First-principles data

cesium tetrafluoroarsenate(III) (P2_1) by DFT (r2SCAN) → atomic volume 20.9 Å3/atom [measured: volume = 21.10 Å³/atom (diffraction)]
TaNiPt2 (I4/mmm) by DFT (r2SCAN) → atomic volume 14.5 Å3/atom
CdP2 (Pna21) by r2SCAN+rVV10 → atomic volume 23.1 Å3/atom [measured: volume = 23.07 Å³/atom (diffraction)]
Co3V2O8 (Cmce) by r2SCAN+U → atomic volume 11.1 Å3/atom [measured: volume = 11.07 Å³/atom (diffraction)]
BaCaTi2O6 (P4/mmm) by r2SCANh → atomic volume 12.0 Å3/atom
YZr2N3 (P-3m1) by DFT (r2SCAN) → atomic volume 12.8 Å3/atom
Li12ZnNb14O42 (P1) by DFT (r2SCAN) → atomic volume 10.8 Å3/atom
GeNbO4 (I41/amd) by DFT (r2SCAN) → atomic volume 11.5 Å3/atom
Heusler Fe2MnGe by DFT (r2SCAN) → atomic volume 12.1 Å3/atom
Sr2NiMoO6 (I4/m) by r2SCAN+U → atomic volume 12.2 Å3/atom [measured: volume = 12.16 Å³/atom (diffraction)]
MgHgSn2As4 (I-4) by r2SCAN+rVV10 → atomic volume 27.7 Å3/atom
CsRbSnS3 (C2/m) by r2SCAN+rVV10 → atomic volume 33.8 Å3/atom
Ba2ZnO2Cl2 (C2/m) by HSEsol → atomic volume 22.4 Å3/atom
Y3Te3S (I4_132) by DFT (r2SCAN) → atomic volume 29.9 Å3/atom
HfZrS6 (Pm) by r2SCAN+rVV10 → atomic volume 20.7 Å3/atom
Ag2Te3 (Fdd2) by r2SCAN+rVV10 → atomic volume 26.4 Å3/atom
Nd3ScO6 (R-3) by DFT (r2SCAN) → atomic volume 15.7 Å3/atom
OsAs4 (C2/m) by DFT (r2SCAN) → atomic volume 19.6 Å3/atom
zinc polonide (F-43m) by DFT (r2SCAN) → atomic volume 31.9 Å3/atom [measured: volume = 31.39 Å³/atom (diffraction)]
AgCu2AsTe4 (I-4) by r2SCAN+rVV10 → atomic volume 27.6 Å3/atom
HfIn (R-3m) by DFT (r2SCAN) → atomic volume 22.2 Å3/atom
InGa3O6 (Cm) by DFT (r2SCAN) → atomic volume 11.4 Å3/atom
Zr5CrSb2 (I4/mcm) by DFT (r2SCAN) → atomic volume 21.7 Å3/atom
Y5Sb4S (I4/m) by r2SCAN+rVV10 → atomic volume 27.9 Å3/atom
Sc3AgS (Cmcm) by DFT (r2SCAN) → atomic volume 20.6 Å3/atom
BiWSbO6 (C2) by hybrid DFT (HSE06) → atomic volume 14.4 Å3/atom
PbSb2O6-type calcium metaantimonate by DFT-PBEsol → atomic volume 13.4 Å3/atom [measured: volume = 13.27 Å³/atom (294 K, diffraction)]
Mn5Si3-type Zr5Si3 by DFT (r2SCAN) → atomic volume 19.3 Å3/atom [measured: volume = 18.71 Å³/atom (diffraction)]
LuCu2O4 (I4_1/a) by r2SCAN+U → atomic volume 10.5 Å3/atom
Ta5W2 (R-3m) by DFT (r2SCAN) → atomic volume 17.3 Å3/atom
MgNiIn4 (I4/mcm) by r2SCAN+rVV10 → atomic volume 20.9 Å3/atom
CaMg8Cu4 (I4/mmm) by DFT (r2SCAN) → atomic volume 18.8 Å3/atom